Calculated properties

crystal  symmetry  case  method  mean atomic volume [Å3/atom]  experimental value
tetragonal strontium metatantalate  P4/mmm, tetragonal  -  PET-OMAD-S (machine-learned potential)  13.6  SrTa2O6 (Pnma): volume = 13.12 Å³/atom (diffraction)
hexagonal Cs2NaBi  P63/mmc, hexagonal  -  BEEF-vdW  52.4  -
cubic Mn4CoCu7Al4  P-43m, cubic  -  SevenNet-0 (machine-learned potential)  12.9  -
Na2FeH4  Fmmm  spins 120° spiral  LDA  8.7  -
KNaBeGeCl6  R3  -2% biaxial strain in the (0001) plane  PET-OMat-S+D3(BJ) (machine-learned potential)  27.0  -
β-TiIr  Pm-3m, cubic  -  r²SCAN+rVV10  14.9  TiIr (P4/mmm): volume = 15.21 Å³/atom (diffraction)
RhCu4Al7  Cmm2  at 16 GPa  r²SCAN  12.7  -
Ni3S  C2/m  at 15 GPa  r²SCAN  10.8  -
W2C  P-31m  +1% biaxial strain in the (11-20) plane  r²SCAN  12.7  -
tetragonal Ga5Al2Sb7  I-4m2, tetragonal  uniaxially strained by +2.4% along [001]  HSE06  29.3  -
1T-molybdenum disulfide  -  at p = 4 GPa  HSE06+D3(BJ)  15.4  MoS2 (R3m) at ambient pressure: volume = 17.73 Å³/atom (diffraction)
tetragonal AgIn2AsSe2  I-4m2, tetragonal  -  GGA-PBEsol  27.7  -
orthorhombic titanium oxybromide  Pmmn, orthorhombic  -  BEEF-vdW  19.6  volume = 18.77 Å³/atom (diffraction)
orthorhombic antiperovskite Sr3SiO  -  -1.2% biaxial strain parallel to (001)  r²SCAN  25.4  unstrained Sr3SiO (Pnma): volume = 25.54 Å³/atom (diffraction)
C15H7Cl2N4O2  P21/c  at 2 GPa  r²SCAN+D4  10.4  C15H7Cl2N4O2 (P21/c) at ambient pressure: volume = 11.85 Å³/atom (293 K, diffraction)
monoclinic Ga4Al4AsPSb6  Cm, monoclinic  -  r²SCAN  27.4  -
C10H6N4O4  Fmmm  -  vdW-DF3-opt1  9.2  volume = 9.86 Å³/atom (293 K, diffraction)
tetragonal RbCuWO4  I-4, tetragonal  -  r²SCAN  18.7  -
TiGeSe  P4/nmm  -0.5% uniaxial strain along [100]  GGA-PBEsol  16.5  -
trigonal Pt3Ni4Ge4  P3m1, trigonal  -  MACE-MPA-0 (machine-learned potential)  14.5  -
monoclinic CoCu11  C2/m, monoclinic  +3% biaxial strain parallel to (010)  MEAM (force field)  12.2  -
tetragonal BaCaBi  P4/nmm, tetragonal  -  GGA-PBEsol  37.6  -
HfVSb  I4/mmm  -  HISS+SOC  18.8  -
Zr3CuP  Cmcm  -  r²SCAN  19.7  -
Ag2CuAl4  R-3m  -  r²SCAN  16.2  -
tetragonal Ba3Sr5Ti8O24  P4/mmm, tetragonal  -  rigid-ion Morse (force field)  12.4  -
triclinic C18H12N4  P-1, triclinic  +1.5% biaxial strain parallel to (001)  rVV10  10.6  unstrained C18H12N4 (P-1): volume = 11.19 Å³/atom (295 K, diffraction)
AgCuSeO4  I-4  -  rVV10  14.6  -
HfTiCo2Ge4  P4mm  -  GGA-PBEsol  14.7  -
MgHf3N  Pm-3m  -  TPSS  17.6  -
orthorhombic CaAu5Si2  Immm, orthorhombic  uniaxially strained by -1% along [010]  PET-MAD-S 1.6 (machine-learned potential)  19.0  -
tetragonal CsRbF4  I41/amd, tetragonal  -  r²SCAN  19.3  -